Simulation summary

WC predicts that a neutral C interstitial in GeSi7C2 in R3m (30-atom cell) has a DOS within ~0.4 eV of E_F of 0.135 states/eV per atom.

DFT (r2SCAN) predicts that the (001) B20 AlPt surface in P2_13 (7.3 Å film) has a DOS within ~0.2 eV of E_F of 0.320 states/eV per atom.

hybrid DFT (HSE06) gives neutral interstitial indium (In_i) in In7Ir3 in Im-3m (40-atom cell) a maximum spin magnetic moment on a single atom of 0.056 Bohr magnetons.

DFT (r2SCAN) gives a neutral Cu-on-Ag antisite (4-fold site) in La2Ag3CuAl4 in P-4m2 (40-atom cell, from the pure elements) a formation energy E_f of -0.13 eV.

hybrid DFT (HSE06) gives substitutional tin on the platinum site (Sn_Pt) in L12 PtFe3 in Pm-3m (1 in 8) (remark: doubtful: the cells may be in different spin or electronic states, so their differences needn't come from the stated change) a DOS within ~0.4 eV of E_F of 0.380 states/eV per atom, a spin polarisation in the vicinity of the Fermi level of -45.02 %, a net magnetic moment of the simulation cell (spin only) of 77.04 Bohr magnetons and a maximum spin magnetic moment on a single atom of 3.318 Bohr magnetons.

hybrid DFT (HSE06) predicts that the (11-20) surface of MoPd3 in R-3m (5.5 Å film) has a work function of 4.64 eV.

DFT (r2SCAN) predicts that a neutral Pt vacancy (next to 6 Fe and 6 Ni) in Fe4Pt3Ni5 in Amm2 (24-atom cell) has an average outward breathing displacement of the defect's nearest neighbours of -0.040 Å and a maximum change in position of a host atom of 0.059 Å.

rev-vdW-DF2 predicts that the (11-20) Ga2Zn2MgBa surface in P-3m1 (6.6 Å film) has a work function of 3.62 eV.

MACE-MPA-0 (machine-learned potential) gives substitutional antimony on the gallium site (Sb_Ga) in GaV2C in P6_3/mmc (1 in 8) a substitution energy E_sub of 0.44 eV.

PBEsol+DMFT gives Fe2RbTe3 in C222_1 a maximum dynamically screened moment of a d shell in the paramagnetic state of 2.487 Bohr magnetons and a max. instantaneous d moment of 2.746 Bohr magnetons.

DFT (r2SCAN) gives Pb2SSe in Cmmm a calculated largest energy gap near the Fermi level of 0.644 eV and a calculated ε(lowest unoccupied) − ε(highest occupied) of 0.644 eV. As measured, PbS0.5Se0.5 (alloy, Fm-3m) has a band gap of 0.33 eV (300 K).

BLYP gives the (110) V2Ti3ZrC6 surface in C2/m (8.7 Å film) (remark: doubtful: it includes the strain energy of another functional's geometry) a surface energy of 1.99 J/m².

N12-SX gives In2Ga2P3As in Amm2 a calculated largest energy gap near the Fermi level of 1.592 eV and a calculated ε(lowest unoccupied) − ε(highest occupied) of 1.592 eV.

DFT-LDA gives the (100) Al5NP3As surface in Imm2 (5.6 Å film) (remark: doubtful: it includes the strain energy of another functional's geometry) a surface energy of 1.17 J/m².

DFT (r2SCAN) predicts that HfBa2OS3 in Immm has an E_form of -2.61 eV per atom.

SOGGA predicts that a neutral vacant titanium site (Va_Ti) in FeRuTiGe in F-43m (32-atom cell) has a calculated ε(lowest unoccupied) − ε(highest occupied) of 0.000 eV.

r²SCAN+SOC predicts that Cd substituting for Zn (next to 4 Te) in HgZnSeTe in P-4m2 (1 in 8) (remark: doubtful: it includes the strain energy of another functional's geometry) has a substitution energy E_sub of 0.11 eV.

DFT (r2SCAN) predicts that the (100) NbCoGe2 surface in P4/nmm (7.4 Å film) has a mean nearest-neighbour (NN) spacing of 2.449 Å, a film thickness (nucleus to nucleus) of 5.835 Å and a minimum atomic pair distance r_min of 2.278 Å.

DFT (PBEsol) predicts that neutral interstitial zinc (Zn_i) in Zr3Al2Zn3N8 in Cm (32-atom cell, from the pure elements) has a formation energy E_f of 2.69 eV.

DFT (r2SCAN) gives Ti6C2O in P4_2/mnm a cell volume per atom of 12.8 Å^3/atom.

DFT (r2SCAN) gives substitutional tantalum on the niobium site (Ta_Nb) (site 3 of 6) in MoNb6HfN8 in Pmm2 (1 in 12) a DOS within ~0.4 eV of E_F of 0.236 states/eV per atom.

DFT (r2SCAN) gives LaTeO4F in C2/m an E_form of -2.28 eV per atom.

hybrid DFT (HSE06) gives In6P2AsSb3 in Pm a calculated largest energy gap near the Fermi level of 0.247 eV and a calculated ε(lowest unoccupied) − ε(highest occupied) of 0.247 eV.

hybrid DFT (HSE06) predicts that Ti4Ir4SiGe3 in Pm (remark: doubtful: the cells may differ in a second way, such as a distortion that only some of them made, so their differences needn't come from the stated change) has an E_form of -0.93 eV per atom.